Task: estimate the PBEsol result for Ba2CuS3 [Immm] (remark: without LO-TO splitting).
Answer: highest-frequency Γ mode without LO–TO splitting 312 cm^-1

Task: estimate the AM05 result for TiNiAs [P63/mmc].
Answer: ΔH_f -0.70 eV atom⁻¹

Task: estimate the r²SCAN result for IrNiCuAl3 [P4mm].
Answer: unit-cell edge length a 2.948 Å, lattice parameter c 8.759 Å, ρ 8.624 g/cc, mean nearest-neighbor separation 2.528 Å and average distance from Ni to its 8 nearest neighbors 2.494 Å

Q: What does PET-OMat-S (machine-learned potential) give for InAl2BP4 [R3m] (at 16 GPa)?
A: The cell volume per atom is 17.1 A^3/atom.

Q: What does evGW@r²SCAN give for ordered In₀.₈Al₀.₂As [R3m, rhombohedral]?
A: The calculated band-gap energy is 0.84 eV.

Q: What does r²SCAN+D3(BJ) give for Se₂Te [C2, monoclinic] (remark: doubtful: it relaxed to a cell whose proportions differ from the given one's by over 8%)?
A: The cell volume per atom is 29.0 A^3/atom.

Task: estimate the LDA result for MgYSn₂ [P4/mmm, tetragonal].
Answer: ΔH_f -0.58 eV atom⁻¹

Q: What does LMBJ give for CeSnO₄ [P4/mmm, tetragonal]?
A: The calculated E_g (direct) is 2.065 eV.

Task: estimate the WC result for Ta₂NbRu₂Cu [P4mm, tetragonal].
Answer: density of states within about 0.2 eV of the Fermi energy 0.769 states/eV per atom

Q: What does PBEsol+SOC give for GdGa3O6 [R3] (+1.2% uniaxial strain along [0001])?
A: The maximum atom-resolved spin moment is 6.736 μ_B and the magnitude of the largest atomic orbital magnetic moment is 0.018 μ_B.

Task: estimate the MACE-MPA-0 (machine-learned potential) result for ordered Ti₂CS₀.₅Se₀.₅ [P-6m2, hexagonal].
Answer: K_0 169 GPa

Q: What does r²SCAN give for MgBeSe₂ [I-42d, tetragonal]?
A: The cell volume per atom is 21.3 A^3/atom.

Q: What does HSE06 give for RuNiAgAl2 [I4mm] (+2.25% biaxial strain in the (001) plane)?
A: The calculated band-gap energy is 0.00 eV.

Q: What does r²SCAN give for Al₂BP₃ [P3m1, trigonal] (P = 4.5 GPa)?
A: The frequency of the lowest Γ-point optical mode (negative values denote imaginary frequencies) is 93.83 cm^-1, the average lattice thermal conductivity at 300 K is 40.84 W/(m·K), the lattice contribution to the thermal conductivity normal to the c axis at 300 K is 40.93 W/(m·K), the κ_L,c(300 K) is 40.66 W/(m·K) and the orientation-averaged phonon thermal conductivity at 300 K for isotopically pure material is 41.06 W/(m·K).

When GeS2 (I-42d) is measured, the volume is 22.88 Å³/atom (diffraction).
Task: estimate the r²SCAN+D3(BJ) result for GeS₂ [P4₂/nmc, tetragonal].
Answer: cell volume per atom 22.2 A^3/atom

Task: estimate the r²SCAN result for gamma′-TiCo₃ ((110)-plane biaxial strain: +2.4%, cell clamped out of plane) (remark: doubtful).
Answer: net magnetic moment μ 0.71 μB/atom

Task: estimate the HSE06 result for FrCs₂I₃Br₆ [C2/m, monoclinic] (lattice fixed to that of FrCs₂I₃Cl₆).
Answer: calculated E_g (direct) 2.769 eV

Q: What does PBEsol give for CaMgS₂O₈ [P-3m1, trigonal]?
A: The G_VRH is 39.33 GPa, the Young's modulus (Voigt–Reuss–Hill average) is 101.3 GPa, the single-crystal elastic constant C11 is 164.9 GPa, the single-crystal elastic constant C12 is 74.65 GPa and the single-crystal elastic constant C13 is 41.25 GPa.

Q: What does PBEsol give for LiFeZr₂O₆ [R3, rhombohedral]?
A: The single-crystal elastic constant C44 is 46.15 GPa, the maximum atom-resolved spin moment is 3.881 μ_B, the Poisson's ratio (Voigt–Reuss–Hill average) is 0.317, the longitudinal wave speed c_L in a polycrystal is 6.478 km s⁻¹, the transverse sound velocity v_t of the polycrystalline aggregate is 3.355 km s⁻¹ and the Debye temperature from elastic constants is 497.3 K.

Task: estimate the r²SCAN result for Cd₄Hg₂S₃TeSe₂ [Cm, monoclinic] (biaxially strained by -1.2% in the (001) plane).
Answer: energy relative to the unstrained structure 2.096 meV per atom and mean in-plane normal stress in the tension-positive convention -1.001 GPa

Q: What does r²SCAN give for ordered In₂SnTe₀.₅S₀.₅ [I-4, tetragonal] (lattice fixed to that of Ga₄Sn₂TeS)?
A: The frequency of the lowest Γ-point optical mode (negative values denote imaginary frequencies) is -37.99 cm^-1.

Q: What does optB88-vdW give for Ga₃NSb₂ [F222, orthorhombic]?
A: The calculated band-gap energy is 0.00 eV.

Q: What does r²SCAN give for GaB2NSb2 [P3m1]?
A: The ρ is 5.921 g/cc, the mean nearest-neighbor separation is 1.992 Å, the unit-cell edge length a is 3.579 Å, the lattice parameter c is 8.822 Å and the mean distance between the Sb site and its first-shell neighbors is 2.245 Å.

Q: What does r²SCAN give for HfZr₂GeO₈ [C2/m, monoclinic]?
A: The calculated E_g (direct) is 2.779 eV.